Calculated properties

[HISS+SOC] antiperovskite Sr3PbO (space group Pm-3m) (remark: doubtful: the k-points may have missed a band edge, or a crossing of bands): calculated E_gap = 0.16 eV
[hybrid DFT (HSE06)] rocksalt FNa (space group Fm-3m), -1.5% (111) biaxial strain: calculated E_gap = 8.73 eV; vs experiment: unstrained FNa (Fm-3m): band gap = 11.5 eV